Computed values

r2SCAN+U gives CaCu3O12Sn4 in Im-3 a largest atomic moment of 0.70 μB, a magnetisation of 0.16 T and a lead of parallel spins over the best other order of 1 meV per magnetic atom.

Boltzmann equation in the hybrid HSE06+D3 predicts that α-GaGeTe (temperature: 300) has a mean lattice thermal conductivity at 300 K by the Boltzmann equation in HSE06 of 13.86 W/(m K), a lattice thermal conductivity in its worst direction at 300 K by the Boltzmann equation in HSE06 of 3.42 W/(m K), a ratio of the best direction's lattice thermal conductivity to the worst's at 300 K by the Boltzmann equation in HSE06 of 5.57, a mean width of the phonons, as a share of their frequency, at 300 K by the Boltzmann equation in HSE06 of 0.52 % and a share of the lattice thermal conductivity that is tunnelling between modes at 300 K by the Boltzmann equation in HSE06 of 0.29 %.

r2SCAN meta-GGA predicts that H4NiSc in Cmc21 has a volume of 7.1 Å³/atom.

anisotropic Eliashberg theory in r2SCAN gives CaN2Ta in R-3m a superconducting temperature by anisotropic Eliashberg theory in r2SCAN of 16.2 K.

the Bethe-Salpeter equation (on r2SCAN's bands) predicts that AlBrCa2O3 in P4/nmm (gap: HSE06) has a binding energy of the lowest singlet exciton by the Bethe-Salpeter equation of 0.602 eV, a height of the first bright exciton above the lowest singlet of 29 meV, a separation of the lowest singlet from the first that isn't dark of 29 meV, a total oscillator strength of the first bright exciton of 0.21 per nm³, a best-polarised oscillator strength of the first bright exciton of 0.3 per nm³ and a height of the lowest singlet exciton above the lowest triplet of 37.3 meV.

r2SCAN meta-GGA predicts that Co6FeTi5 in Immm has a density of 6.90 g/cm³, an energy above competing phases of 14 meV/atom, a cohesive energy of 5.07 eV/atom and a states at Fermi level of 0.49 per eV per atom.

HSE06 hybrid DFT gives AlIn4LiSe8 in P-42m a calculated band gap of 1.89 eV.

r2SCAN meta-GGA gives L12 Au3Cu a formation energy of -0.02 eV/atom. When Au3Cu (phase not stated) is measured, the formation enthalpy is -16.1 kJ/mol (298 K).

r2SCAN meta-GGA predicts that Te4TlY5 in I4/m has a phonon-limited resistivity at 300 K along the best direction in r2SCAN of 34.62 μΩ cm.

r2SCAN meta-GGA gives antiperovskite Nd3InN in Pm-3m a phonon-limited resistivity at 300 K along the best direction in r2SCAN, with any correction for spin-orbit coupling of 31.17 μΩ cm.

HSE06+D3 gives InBi in P63mc a volume of 36.3 Å³/atom. Experimentally, InBi (P4/nmm) has a volume of 29.88 Å³/atom (diffraction).

r2SCAN meta-GGA gives the (021) Ba2Ge5Pt3 surface in Ibam a surface energy of 0.77 J/m2.